r2SCAN+rVV10 run on Al3AsO6 (R-3) finished: frequency of the lowest-lying optic mode at the zone centre = 102 cm^-1, highest zone-centre phonon wavenumber with the longitudinal-optical (LO) correction = 872 cm^-1
r2SCAN+U run on Cs2NiPdF6 (I4/mmm) finished: net magnetic moment μ = 0.00 μ_B/atom
PBE run on BaSi (Cmcm) finished: ΔEf = -0.45 eV per atom; vs measured: formation enthalpy = -100 kJ/mol (give or take 0.03, by Knudsen effusion)
r2SCAN run on HfTa3B4 (Pm) finished: calculated density = 13.71 g/cm^3, signed distance to the hull of all other phases (positive above) = -2 meV atom⁻¹, energy of cohesion = 7.74 eV per atom, density of states at the Fermi level = 0.19 per eV per atom
HSE06 run on Rb2AgCuF6 (Fm-3m) finished: mean atomic volume = 15.9 Å^3/atom
r2SCAN run on SmPb2Sn (P4/mmm) finished: ΔEf = -0.44 eV per atom
r2SCAN+rVV10 run on Sc2Sb3Te3Br9 (P31m) finished: ΔEf = -1.10 eV per atom
r2SCAN run on Na2RuO4 (Fd-3m) finished: net magnetic moment μ = 0.00 μ_B/atom
r2SCAN run on LiAuTe (P4/nmm) finished: calculated min. direct gap = 0.58 eV
r2SCAN run on FeNi2Pd (I4/mmm) finished: ΔEf = -0.07 eV per atom
r2SCAN+U run on FeP2O6 (C2/c) finished: net magnetic moment μ = 0.00 μ_B/atom
r2SCAN run on LiTl2VO4 (I-4) finished: calculated density = 6.94 g/cm^3, signed distance to the hull of all other phases (positive above) = 46 meV atom⁻¹, energy of cohesion = 4.65 eV per atom